Calculated properties

tetragonal FeCoBaAs₂ [I4̄m2], (100) surface, 7.7 Å film; PBEsol (remark: doubtful); theoretical bandgap: 0.00 eV
orthorhombic Na₂RbBO₃ [Pmmn]; HSE06+D3(BJ); theoretical maximum gap around the Fermi energy: 4.902 eV; theoretical ε(lowest unoccupied) − ε(highest occupied): 4.902 eV
BiSb₃Se₄Te₂, two-dimensional crystal; PBEsol; unit-cell edge length a: 4.104 Å; cell parameter along the b axis: 7.122 Å; separation of the outermost nuclei along the surface normal: 7.179 Å
triclinic SnSSe [P1], gallium-on-tin substitution (next to 5 S and 1 Se), 1 in 8; PBE+D3(BJ); unit-cell edge length a: 3.750 Å; cell parameter along the b axis: 6.509 Å; unit-cell edge length c: 11.84 Å; average distance from the dopant site to its 6 nearest neighbors: 2.543 Å; change in cell volume per atom: -4.196 %
PtSnS₄, two-dimensional crystal; PBEsol; E_vac − E_CBM: 4.74 eV
Ir, neutral iridium vacancy, 27-atom cell; TPSS; electronic DOS in a window of about ±0.4 eV centered on the Fermi energy: 1.019 states/eV per atom
Y2InGa9N12 [P1]; PBE; mean Y–neighbor distance (4 nearest neighbors): 2.212 Å
orthorhombic ReMoW₂Se₈ [Pmm2], phosphorus-on-selenium substitution (site 1 of 4), 1 in 16; PET-OMat-S (machine-learned potential) (remark: doubtful: it includes the strain energy of another functional's geometry); energy of substitution: 0.83 eV
tetragonal Sn₂Co₂Th [P4/nmm], (100) surface, 4.4 Å film; PBEsol; electronic DOS in a window of about ±0.2 eV centered on the Fermi energy: 0.930 states/eV per atom; spin polarization near the Fermi level: -2.46 %; largest atomic spin magnetic moment: 0.115 μ_B
trigonal ZrCaO₃ [P3m1], lutetium-on-zirconium substitution, under +2% of biaxial strain in the (0001) plane (on the ordered crystal's own axes), 1 in 6; SevenNet-0 (machine-learned potential); energy of substitution: 0.35 eV
monoclinic Ca₅Sr [C2/m], (100) surface, 6.5 Å film; r2SCAN (remark: doubtful: it includes the strain energy of another functional's geometry); surface energy per unit area: 0.47 J m⁻²
zinc-blende BiGa [F4̄3m], neutral copper in an interstitial position, 32-atom cell; PBE; largest displacement of a host atom: 0.136 Å
Al3PAs2 [I-4m2]; PBEsol; unit-cell edge length a: 3.971 Å; unit-cell edge length c: 16.83 Å; density: 3.276 g/cm³; ⟨d_NN⟩: 2.422 Å; minimum nearest-neighbour distance: 2.393 Å
hexagonal Hf₅Sc [P6̄2m], niobium-on-scandium substitution, 1 in 6; r2SCAN; electronic DOS in a window of about ±0.4 eV centered on the Fermi energy: 0.749 states/eV per atom
Al5GaN6 [P31m]; PBEsol; unit-cell edge length a: 5.412 Å; unit-cell edge length c: 5.029 Å; density: 3.759 g/cm³; ⟨d_NN⟩: 1.896 Å; minimum nearest-neighbour distance: 1.886 Å
MoTiTe₄, two-dimensional crystal; HSE06; theoretical bandgap: 0.00 eV
MnP-type NiSi, (100) surface, 10.3 Å film; PBE; electronic DOS in a window of about ±0.2 eV centered on the Fermi energy: 0.386 states/eV per atom
α-GeSe [Pnma], sheet, 2 layers; rev-vdW-DF2; E_vac − E_CBM: 3.72 eV [experiment: GeSe (Pnma): electron affinity 4.27 eV (ionisation energy less the band gap)]
cubic ordered Zn₀.₂₅Cd₀.₇₅O [Pm3̄m]; PBE+D3(BJ) (remark: doubtful: it includes the strain energy of another functional's geometry); ΔH_f: -1.05 eV atom⁻¹
ZrTiFe2H2 [Amm2]; r2SCAN (remark: doubtful); electronic DOS in a window of about ±0.2 eV centered on the Fermi energy: 0.570 states/eV per atom; spin polarization near the Fermi level: -39.74 %; largest atomic spin magnetic moment: 1.821 μ_B
monoclinic VHf₃Se₈ [C2/m], two-dimensional crystal, 2 layers; r²SCAN+rVV10 (remark: doubtful); electronic DOS in a window of about ±0.2 eV centered on the Fermi energy: 0.510 states/eV per atom
SiP [C2/m], sheet, 2 layers; HSE06@PBE; theoretical bandgap: 1.97 eV [experiment: bulk SiP (Cmc21): band gap 1.71 eV]
β-Hg [I4/mmm], (001) surface, 13.3 Å film; PET-OMAD-S (machine-learned potential) (remark: doubtful); surface energy per unit area: 0.36 J m⁻²
rhombohedral InAlO₃ [R3c], (112̄0) surface, 7.7 Å film; HSE06@PBE; theoretical smallest direct gap: 3.301 eV